Simulation summary

1. monoclinic Hf₃ZrS₄Se₄ (Pm), 2D slab, 1 layer: PBE+D3(BJ) mean distance to the nearest neighbour 2.587 Å, height between the outermost atoms 3.308 Å, lattice constant a 3.687 Å, lattice constant b 12.73 Å
2. rhombohedral ScGa₂AlO₆ (R3): PBE+rVV10L (remark: doubtful: it includes the strain energy of another functional's geometry) formation energy -2.6 eV/atom
3. Hf5TiN6 (P-3m1), C substituting for N (site 2 of 3), 4.17% C: DFT-PBE lattice constant a 3.188 Å, lattice constant c 15.52 Å, mean distance from the doped site to its 6 nearest neighbours 2.193 Å, change in volume per atom 0.307 %
4. monoclinic Ba₃HfZr₂O₉ (P2/m), neutral Hf_Zr, 30-atom cell: DFT-PBEsol mean outward shift of the defect site's first shell of neighbours -0.013 Å, largest shift of a host atom 0.015 Å
5. α-WSi₂, (0 0 1) facet, 11.7 Å film: PW91 work function 4.5 eV [experiment: WSi2 (I4/mmm): work function 4.62 eV]
6. β-Ti: DFT-PBE volume 17 Å³/atom [experiment: volume 17.68 Å³/atom (298 K, diffraction)]
7. monoclinic In₄GaB₃Al₂Sb₁₀ (C2): PET-OMat-S (machine-learned potential) volume 28 Å³/atom
8. tetragonal ordered Sn₀.₅Ge₀.₅O (P4/nmm), neutral Ge_Sn, under -0.75% of biaxial strain in the (001) plane, 32-atom cell: PBE0@PBE computed widest gap near the Fermi level 2.159 eV, computed gap between filled and empty levels 2.159 eV
9. orthorhombic Si₄C₃Ge (Amm2): DFT-PBEsol density of states within about 0.4 eV of the Fermi level 0.119 states/eV per atom
10. monoclinic GeP (C2/m), sheet, 1 layer: DFT (LDA) electron affinity 4.3 eV
11. orthorhombic ordered PtGe₀.₅Si₀.₅ (Pmma), (1 0 0) facet, 9.8 Å film: vdW-DF (remark: doubtful) work function 4.8 eV
12. hexagonal Mo₃TlTe₃ (P6₃/m), (101̄0) facet, 8.2 Å film: DFT-PBEsol mean distance to the nearest neighbour 2.802 Å, distance between the film's outermost nuclei 5.992 Å, shortest distance between two atoms 2.626 Å